First-principles data

Formula; Space group; Case; Theory; Remark; Result; observed
CHfNTi; P3m1; -; r²SCAN; -; "ab-plane ρ × λ 20.59 10⁻¹⁶ Ω m²; ρ × λ parallel to the c axis 7.718 10⁻¹⁶ Ω m²"; -
Ge2Si; I41/amd; -; GGA-PBEsol; -; "cell length a 3.962 Å; lattice parameter c 16.76 Å; calculated density 4.376 g/cm^3; average nearest-neighbor distance ⟨d_NN⟩ 2.410 Å; minimum first-shell coordination distance d_min of Ge 2.410 Å; distance from Ge to its farthest first-shell neighbor 2.452 Å"; -
AlB2-type B2Lu; -; -; GGA-PBEsol; doubtful; C13 82.96 GPa; -
ordered Sc0.5In0.5N; P-4m2; -; rSCAN; -; E_form -0.99 eV per atom; -
C4HfTa3; P4/mmm; -; GGA-PBEsol; -; electron-phonon resistivity at 300 K 19.5 μΩ-cm; -
LiPZn; F-43m; -1% strain applied along the [001] axis; GGA-PBEsol; -; "softest optical mode frequency at q = 0 (negative if unstable) 237.7 1/cm; direction-averaged lattice contribution to the thermal conductivity at 300 K 10.07 W/(m·K); lattice contribution to the thermal conductivity normal to the c axis at 300 K 10.09 W/(m·K); c-axis κ_lat at 300 K 10.02 W/(m·K); orientation-averaged phonon thermal conductivity at 300 K for isotopically pure material 10.29 W/(m·K)"; -
LaB6; Pm-3m; -; AM05; -; mean atomic volume 10.1 Å³ per atom; volume = 10.26 Å³/atom (diffraction)
Ni3Sn-type InTi3; -; -; r²SCAN; -; E_form -0.19 eV per atom; -
wurtzite SZn; P63mc; +2.4% strain applied along the [0001] axis; HSE06@PBE; -; calculated bandgap 3.31 eV; unstrained SZn (2H, P63mc): band gap = 3.91 eV (2 K, gap at Gamma)
AlBP2; R3m; -; GGA-PBEsol; without LO-TO splitting; maximum zone-center phonon frequency (no LO-TO splitting) 706 1/cm; -
C2MoSi; P-4m2; -; GGA-PBEsol; -; density of states N(E) averaged over approximately E_F ± 0.2 eV 0.540 states/eV per atom; -
AlGaN3Sc; I4mm; +4.5% shear, axes [110] and [001]; HSEsol; -; calculated bandgap 1.80 eV; -
In; I4/mmm; +2.4% strain applied along the [100] axis; PBE+D3; -; mean atomic volume 26.6 Å³ per atom; unstrained In (I4/mmm): volume = 25.49 Å³/atom (diffraction)
MoAlN2; P3m1; -; r²SCAN; -; mean atomic volume 11.1 Å³ per atom; -
B2 AuMg; Pm-3m; -; LDA; -; mean atomic volume 16.6 Å³ per atom; volume = 17.31 Å³/atom (diffraction)
rock salt PbTe; Fm-3m; (001)-plane biaxial strain: +1%; PBEsol0; -; calculated min. direct gap 1.566 eV; unstrained PbTe (rocksalt, Fm-3m): smallest direct gap = 0.32 eV (300 K)
L10 AlTi; -; 5 GPa; GGA-PBEsol; -; calculated bandgap 0.00 eV; AlTi (phase not stated) at ambient pressure: band gap = 0 eV (metallic, no gap)
A15 V3Si; Pm-3n; on the lattice of V3Ge; PBE+SOC; -; density of states N(E) averaged over approximately E_F ± 0.2 eV 1.530 states/eV per atom; -
cubic Na2S; -; -; GGA-PBEsol; -; "isotropic shear modulus μ (Hill approximation) 18.32 GPa; Young's modulus (Voigt–Reuss–Hill average) 45.52 GPa; C11 55.27 GPa; C12 16.56 GPa; C44 17.66 GPa"; C11 = 81.4 GPa (antifluorite), C12 = 33.4 GPa (antifluorite), C44 = 21.3 GPa (antifluorite)
NaTaN2; R-3m; -0.8% biaxial strain in the (11-20) plane; GGA-PBEsol; -; "polycrystalline longitudinal sound velocity 5.960 km/s; shear sound speed (polycrystalline) 3.590 km/s; Debye temperature from elastic constants 522.1 K"; -
LiLu; Pm-3m; -; PET-MAD-S 1.6 (machine-learned potential); -; "isotropic shear modulus μ (Hill approximation) 21.88 GPa; Young's modulus (Voigt–Reuss–Hill average) 57.45 GPa; C11 73.34 GPa; C12 40.14 GPa; C44 26.32 GPa; ν (Hill average) 0.313"; -
zinc blende CdS; -; -; GGA-PBEsol; -; bulk modulus 61 GPa; CdS (P63mc): bulk modulus = 61.5 GPa
NiRuAl2; P4/mmm; -; PET-OMat-S (machine-learned potential); -; E_form -0.69 eV per atom; -
Sb4ScY3; Pm-3m; -; PET-OMAD-S (machine-learned potential); -; bulk modulus 61 GPa; -
TeZn; -; -; WC; -; electron effective mass 0.08 m₀; electron mass = 0.122 m_e (cubic)
C2SiZr; P3m1; -; GGA-PBEsol; -; "softest optical mode frequency at q = 0 (negative if unstable) 167.7 1/cm; direction-averaged lattice contribution to the thermal conductivity at 300 K 35.63 W/(m·K); lattice contribution to the thermal conductivity normal to the c axis at 300 K 42.94 W/(m·K); c-axis κ_lat at 300 K 20.99 W/(m·K); orientation-averaged phonon thermal conductivity at 300 K for isotopically pure material 37.60 W/(m·K)"; -
antifluorite Na2Se; -; -; r²SCAN; -; electron effective mass 0.26 m₀; -
AlN; -; (0001)-plane biaxial strain: +2%; r2SCAN+rVV10; -; mean atomic volume 10.6 Å³ per atom; unstrained AlN (P63mc): volume = 10.43 Å³/atom (diffraction)
tetragonal PbTiO3; P4mm; -2% biaxial strain in the (001) plane; GGA-PBEsol; -; mean atomic volume 13.0 Å³ per atom; unstrained PbTiO3 (P4mm): volume = 12.62 Å³/atom (298 K, diffraction)
CdAl2O4; Fd-3m; on the lattice of ZnAl2O4; HSE06@PBE; -; calculated min. direct gap 5.047 eV; -
CNbW; Pmn21; -; PET-OMAD-S (machine-learned potential); -; mean atomic volume 12.9 Å³ per atom; -
HfN2W; P-6m2; in the unit cell of WMoN2; RPBE; -; "density of states N(E) averaged over approximately E_F ± 0.2 eV 0.176 states/eV per atom; average Fermi velocity 2.856 10⁵ m/s"; -